Task: estimate the r2SCAN meta-GGA result for Na7EuBe8SiO32As7 in No. 5 (remark: the magnetic order is undecided).
Answer: largest atom-resolved magnetic moment 6.73 μB, magnetisation μ_0M 0.12 T and ferromagnetic stabilization energy relative to the lowest competing magnetic order 0.0 meV per magnetic atom

Q: What does r2SCAN meta-GGA give for IrPt5Ge3 in I-4m2?
A: The formation energy is -0.39 eV atom⁻¹.

Q: What does r2SCAN+rVV10 give for gold in No. 213?
A: The rigidity modulus is 6 GPa and the Young's modulus E is 17 GPa.
In the lab, Au (Fm-3m) shows a shear modulus of 27 GPa (polycrystal, pure, annealed) and a Young's modulus of 79 GPa.

Q: What does r2SCAN meta-GGA give for V2HfN3 in No. 13?
A: The rigidity modulus is 170 GPa and the Young's modulus E is 410 GPa.

Task: estimate the r2SCAN+rVV10 result for the (001) surface plane of Ca2RbCl5 in No. 12.
Answer: surface energy per unit area 0.10 J m-2

Task: estimate the r2SCANh result for TcHg3Mg8Te12 in No. 1.
Answer: formation energy -0.74 eV atom⁻¹

Q: What does r2SCAN meta-GGA give for tetragonal Ni12P5?
A: The ρ is 7.80 g/cm³, the energy relative to the most stable decomposition products is -2 meV per atom, the E_coh per atom is 4.75 eV atom⁻¹ and the electronic density of states at the Fermi level N(E_F) is 0.55 per eV per atom.
In the lab, it shows a density of 7.64 g/cm³ (X-ray).

Task: estimate the r2SCAN+rVV10 result for a neutral missing Te atom (VTe) in Ca4BaTe5 in No. 166.
Answer: vacancy-induced change in total magnetic moment 0.93 μB

Task: estimate the r2SCAN meta-GGA result for Cs4BeGa3Ti3O16As in No. 1.
Answer: rigidity modulus 17 GPa and Young's modulus E 45 GPa

Q: What does r2SCAN meta-GGA give for the (111) surface plane of CrB-type yttrium monosilicide?
A: The r2SCAN molecular adsorption energy of NH3 is -0.99 eV.

Task: estimate the GGA-PBEsol result for Pd3Te2 in Cmcm.
Answer: V/N 19.2 Å³/atom

Q: What does r2SCAN meta-GGA give for Nb5Bi2Na7O21 in No. 146?
A: The formation energy is -2.30 eV atom⁻¹.

Q: What does r2SCAN+rVV10 give for Sn7InCd7Cu16GdTe24S8 in No. 8?
A: The formation energy is -0.34 eV atom⁻¹.

Q: What does r2SCAN meta-GGA give for InLaSrS4 in No. 62?
A: The V/N is 24.5 Å³/atom.

Q: What does r2SCAN meta-GGA give for Pd3Te4 in C2/m?
A: The calculated band-gap energy is 0.00 eV.
As measured, Pd1.5Te2 (alloy) has a band gap of 0 eV (a metal, no gap).

Q: What does r2SCAN+rVV10 give for Mo4Ga3Te11 in No. 150?
A: The V/N is 28.2 Å³/atom.

Task: estimate the a hydrogen-like model (on r2SCAN's band mass) result for a Be-on-Al substitution (BeAl) in Al4GaP5 in No. 36 (remark: a hydrogen-like estimate).
Answer: dopant acceptor level above the VBM 0.11 eV and ionization energy of the deepest defect level, measured from the nearer band edge 0.11 eV

Q: What does an estimate of Ce³⁺'s light (r2SCAN+U ΔSCF and a learned potential's force constants) give for Ca3NF3 in No. 221?
A: The predicted Stokes shift ΔS of the Ce³⁺ activator is 0.69 eV and the estimated PL linewidth of each Ce(III) doublet component at T = 300 K is 341 meV.

Q: What does r2SCAN+rVV10 give for Ag5LaBa2Se6 in No. 12?
A: The shallow-acceptor binding energy (hydrogenic effective-mass model) is 70.3 meV, the a_B* of a hydrogen-like acceptor is 7.3 angstrom, the hydrogenic donor ionization energy E_D is 67.6 meV, the hydrogenic donor radius is 7.5 angstrom and the static dielectric constant for point-charge screening is 14.0.

Task: estimate the QSGW with the vertex result for ZrSrN2 in No. 166.
Answer: fundamental gap from vertex-corrected quasiparticle self-consistent GW 1.57 eV and minimum direct band gap from QSGW with vertex corrections 2.09 eV

Task: estimate the r2SCAN meta-GGA result for Y5Al3C4 in P4/mbm.
Answer: rigidity modulus 79 GPa and Young's modulus E 190 GPa

Q: What does r2SCAN+D4 give for YSb4Te2 in R-3m?
A: The V/N is 32.0 Å³/atom.

Task: estimate the r2SCAN meta-GGA result for Na5SiO3N in No. 11.
Answer: magnetization M 0.00 Bohr magnetons per atom

Task: estimate the GGA-PBEsol result for AlCuPt4 in No. 65.
Answer: bulk modulus B_0 243 GPa